At the r2SCAN meta-GGA level, Ni<sub>6</sub>GaSn (P-6m2, no. 187) (remark: doubtful) shows a DOS near E<sub>F</sub> (about ±0.2 eV) of 0.802 states/eV per atom.

According to rev-vdW-DF2, Sc<sub>2</sub>Ge<sub>2</sub>Te<sub>5</sub> (P-3m1, no. 164) (under biaxial strain of +2.4% in the (0001) plane, other dimensions fixed) has a mean nearest-neighbor separation of 2.947 Å, a shortest Sc–neighbor distance in the first coordination shell of 2.865 Å and a longest Sc bond length in the first coordination shell of 3.103 Å.

According to DFT (PBEsol), WMoC<sub>2</sub> (R-3m, no. 166) has a mass per unit volume of 12.32 g/cm^3, a mean nearest-neighbor separation of 2.167 Å, a unit-cell edge length a of 3.074 Å, a c-axis length of 15.01 Å and an avg. NN distance at the W site (6 neighbors) of 2.163 Å.

At the PET-OMat-S+D3(BJ) (machine-learned potential) level, CdMnS<sub>2</sub> (Cm, no. 8) shows a bulk modulus B<sub>0</sub> of 61 GPa.

According to DFT (PBE), PtAgCuCo (Pmmm, no. 47) has a magnetic moment per atom of 0.54 Bohr magnetons per atom.

According to DFT-LDA, MgCdPI (P3m1, no. 156) (ε<sub>biax</sub> = +1% in the (0001) plane) has a V/N of 29.7 Å^3/atom.

When PbS (Fm-3m) is measured, the formation enthalpy is -100.4 kJ/mol (298 K). According to DFT (PBE), galena (PbS) (Fm-3m) has a formation energy per atom of -0.54 eV/atom.

According to DFT (PBE), EuRu<sub>2</sub>Ge<sub>2</sub> (I4/mmm, no. 139) has a largest atomic spin magnetic moment of 6.463 μB.

At the DFT-LDA level, SrCaZr2O6 (P4/mmm) (remark: doubtful) shows a hole effective mass (harmonic mean over directions) of 1.202 mₑ.

At the DFT-LDA level, RbAlSiO<sub>4</sub> (P6<sub>3</sub>, no. 173) (-3% axial strain in the [11-20] direction) shows a calculated smallest direct gap of 4.438 eV.

As measured, Nb2O5 (C2/c) has a volume of 11.91 Å³/atom (diffraction). At the DFT (PBEsol) level, Nb<sub>2</sub>O<sub>5</sub> (Pmmn, no. 59) shows a V/N of 13.9 Å^3/atom.

According to vdW-DF-C09, WMo<sub>3</sub>Se<sub>2</sub>Te<sub>6</sub> (P3m1, no. 156) (+3% axial strain in the [1-100] direction) has a hole effective mass (harmonic mean over directions) of 1.364 mₑ.

At the PET-OMat-S (machine-learned potential) level, Co<sub>4</sub>HfZrSi<sub>4</sub> (Cmmm, no. 65) (remark: without LO-TO splitting) shows a highest Γ-point phonon frequency of 499 cm-1.

Experiment gives Bi2O2Se (I4/mmm) a formation enthalpy of -438 kJ/mol, or -0.907 eV per atom (give or take 0.035, at 298 K, from decomposition pressures). According to RPBE, Bi<sub>2</sub>O<sub>2</sub>Se (I4/mmm, no. 139) has a formation energy per atom of -0.83 eV/atom.

According to RPBE, HfSnO<sub>4</sub> (P-4m2, no. 115) has a formation energy per atom of -2.29 eV/atom.

At the DFT (PBEsol) level, In4ScAlN6 (P3m1) (at 20 GPa) shows a V/N of 12.9 Å^3/atom.